DFT results

compound & symmetry & case & experiment & functional & remark & result \\
\hline
BaPbZr2O6 & Pmm2 & - & - & AM05 & - & mean electron mass 0.69 electron masses \\
rhombohedral C2 Co1 Mn1 O6 & R-3 & - & - & AM05 & - & net moment 0.20 μB per atom \\
Pd & - & - & C44 = 71.7 GPa (at room temperature, on a single crystal) & r²SCAN & - & elastic constant C44 60.01 GPa \\
zinc blende CdS & F-43m & +1.5% biaxial strain in the (111) plane & unstrained CdS (F-43m): volume = 24.81 Å³/atom (diffraction) & PBE & - & volume 26.5 Å³ per atom \\
rhombohedral Mg2 O5 Zn3 & R3m & at 4.5 GPa & - & PBEsol & - & hole mass (harmonic mean over directions) 0.820 m_e \\
monoclinic Al6 As6 Ga1 P1 & Cm & - & - & PET-MAD-S 1.6 (machine-learned potential) & - & shear modulus (Hill average) 40.82 GPa; Young's modulus (Hill average) 102.2 GPa; Poisson's ratio (Hill average) 0.252; Vickers hardness (empirical estimate) 6.164 GPa; longitudinal speed of sound in a polycrystal 5.736 km/s; transverse speed of sound in a polycrystal 3.301 km/s \\
SnGeSi4 & P3m1 & - & - & PBE & without LO-TO splitting & top optical phonon 466 cm⁻¹ \\
Cu2SnO4 & Fd-3m & - & - & PBE & - & energy of formation -0.80 eV per atom \\
As1 Ga1 & - & +2% biaxial strain in the (001) plane, other dimensions held & unstrained As1 Ga1 (F-43m): highest zone-centre phonon = 269 cm⁻¹ (far-infrared ellipsometry) & LDA & without LO-TO splitting & top optical phonon 259 cm⁻¹ \\
PbPt3S4 & Pmmm & - & - & LDA & - & lattice constant a 3.440 Å; lattice constant b 3.556 Å; lattice constant c 13.36 Å; density 9.356 g/cm³; mean distance to the nearest neighbour 2.355 Å \\
tetragonal La2 Pd3 Pt3 & P-4m2 & -2% biaxial strain in the (100) plane & - & PBEsol & - & volume 18.0 Å³ per atom \\
tetragonal Al1 Au1 O2 & P4/mmm & - & - & PBE+D3(BJ) & - & density 8.439 g/cm³; mean distance to the nearest neighbour 2.015 Å; lattice constant a 3.611 Å; lattice constant c 3.863 Å; mean distance from the Al site to its 4 nearest neighbours 1.806 Å \\